Calculated properties

orthorhombic LaGaO3 (Pnma), wavelength: 193, thickness: 2000, diameter: 80, bias: 5, gap: HSE06, bands: semilocal, shift: 0.55
functional: HSE06, with r²SCAN's spin-orbit correction and a shift set by hand
remark: with an input set by hand
theoretical band gap in the photodiode: 6.00 eV

ZnSiSb2 (I-42d)
functional: HSE06
volume: 27.6 Å³/atom

delafossite CuGaO2 (R-3m), temperature: 300
functional: r²SCAN
lattice thermal conductivity along c at 300 K by the Boltzmann equation in r2SCAN: 43.95 W/(m K)

monoclinic In5Sn2Bi5 (C2/m)
functional: r²SCAN+rVV10
energy of formation: 0.09 eV/atom

TaCoGe (F-43m)
functional: r²SCAN
energy of formation: -0.47 eV/atom

cubic ZrTi2N4 (Fd-3m)
functional: r²SCANh
volume: 11.6 Å³/atom

tetragonal CuAu2TaTe4 (P-42c)
functional: strained cells' stresses (r²SCAN)
longitudinal modulus, as AMSET was given it: 56 GPa

tetragonal K5TaO4 (P4/nbm)
functional: r²SCAN
energy of formation: -1.89 eV/atom

hexagonal Ti2MoC2N (P63/mmc)
functional: r²SCAN
phonon-limited resistivity at 300 K: 85.8 μΩ cm

tetragonal YZr2N3 (P4/nmm)
functional: isotropic Eliashberg theory in PBEsol
superconducting temperature by isotropic Eliashberg theory: 7.2 K

tetragonal KNaFeGeO4 (I-4)
functional: r²SCAN+U
energy of formation: -1.90 eV/atom

hexagonal LiSrP (P63/mmc), (11-20) surface
functional: r²SCAN+rVV10
surface energy: 0.88 J/m2

PaHf (P4/mmm)
functional: r²SCAN
density: 14.25 g/cm³
energy above competing phases: 142 meV/atom
cohesive energy: 6.23 eV/atom
states at Fermi level: 1.61 per eV per atom

Sc4GaGe3O4 (P3m1), (01-13) surface
functional: r²SCAN
surface energy: 0.80 J/m2

orthorhombic MgTi2O5 (Cmc21)
functional: r²SCAN
energy of formation: -3.27 eV/atom
observed: MgTi2O5 (Cmcm): formation enthalpy = -2509 kJ/mol (298 K, NIST-JANAF thermochemical tables)

baddeleyite-type NbON (P21/c)
functional: r²SCAN with the gap of HSE06, with independent particles
film's extinction coefficient k at 532 nm: 0.00
film's refractive index n at 532 nm: 3.17

monoclinic KTlIn2TeSe3 (C2)
functional: HSE06
theoretical least direct gap: 2.64 eV

Sm4Cu3MoO12 (P21/m)
functional: r²SCAN+U
remark: 4f moments left out
net moment: 0.00 μB/atom

trigonal ScTi2N3 (P-3m1), spin-orbit: if heavy
functional: r²SCAN
resistivity at 300 K of a square wire 8 nm wide in r2SCAN, with any correction for spin-orbit coupling: 34.9 μΩ cm

SiB4As3 (P-43m)
functional: anisotropic Eliashberg theory in r²SCAN
superconducting temperature by anisotropic Eliashberg theory in r2SCAN: 1.0 K

ZnInGaAs2S (Cm), donors: 5, acceptors: 5, bias: 0.3
functional: Kwant, on bands from HSE06 with spin-orbit coupling
tunnelling current at a reverse bias of 0.3 V: 5.1 log₁₀ of A/cm²
tunnelling resistance at zero bias: -5 log₁₀ of Ω cm²
peak forward tunnelling current: 3.5 log₁₀ of A/cm²

rhombohedral Ag2MgGeTe4 (R-3m)
functional: r²SCAN+rVV10
density: 6.83 g/cm³
energy above competing phases: 82 meV/atom
cohesive energy: 3.01 eV/atom
states at Fermi level: 0.61 per eV per atom

anatase TiO2 (I41/amd)
functional: HSE06
least vertical distance from the electrons' band to the next, near its edge, in HSE06, up to 5 eV: 0.64 eV

rhombohedral Sc2O3 (R-3c), temperature: 300
functional: Boltzmann equation in r²SCAN
mean lattice thermal conductivity at 300 K by the Boltzmann equation in r2SCAN: 15.78 W/(m K)
lattice thermal conductivity in its worst direction at 300 K by the Boltzmann equation in r2SCAN: 15.71 W/(m K)
ratio of the best direction's lattice thermal conductivity to the worst's at 300 K by the Boltzmann equation in r2SCAN: 1.01
mean width of the phonons, as a share of their frequency, at 300 K by the Boltzmann equation in r2SCAN: 1.38 %
share of the lattice thermal conductivity that is tunnelling between modes at 300 K by the Boltzmann equation in r2SCAN: 2.99 %
observed: Sc2O3 (bixbyite, Ia-3): thermal conductivity = 16.5 W/(m K) (303 K, undoped)

monoclinic Sr2Mg2Sb3 (C2/m)
functional: strained cells' levels (r²SCAN, without spin-orbit coupling)
electrons' deformation potential: 2.1 eV

trigonal InSiS3 (P-31m)
functional: r²SCAN+rVV10
density: 3.63 g/cm³
energy above competing phases: -1 meV/atom
cohesive energy: 4.07 eV/atom

Li2Lu2Y4N7 (R-3m), spin-orbit: if heavy
functional: the Boltzmann equation for a metal (on r²SCAN's electron-phonon coupling, with PBEsol's spin-orbit correction)
phonon-limited resistivity at 300 K: 63.77 μΩ cm
phonon-limited resistivity at 300 K along the best direction in r2SCAN, with any correction for spin-orbit coupling: 46.51 μΩ cm
ratio of the highest to the lowest resistivity by direction in r2SCAN, with any correction for spin-orbit coupling: 5.32
mean free path of electrons at 300 K in r2SCAN, with any correction for spin-orbit coupling: 7.1 nm
Drude lifetime of the electrons at 300 K in r2SCAN, with any correction for spin-orbit coupling: 25.7 fs
resistivity at 300 K of a square wire 8 nm wide in r2SCAN, with any correction for spin-orbit coupling: 76.1 μΩ cm

monoclinic Hf(TeO3)2 (P21/c)
functional: r²SCAN+rVV10
volume: 13.5 Å³/atom

rock-salt SnTe (Fm-3m)
functional: r²SCAN+rVV10
volume: 31.7 Å³/atom
observed: volume = 31.55 Å³/atom (diffraction)

ScGaTi2Sn2Nb2O16 (P2)
functional: r²SCAN
density: 5.55 g/cm³
energy above competing phases: 48 meV/atom
cohesive energy: 6.11 eV/atom

zinc-blende AlAs (F-43m), carriers: electrons
functional: a thermal average over PBEsol's bands (fitted to HSE06's)
electrons' conductivity mass on HSE06's bands: 0.327 mₑ

monoclinic Na2Co2GeO6 (C2/m)
functional: HSE06
theoretical band gap: 4.76 eV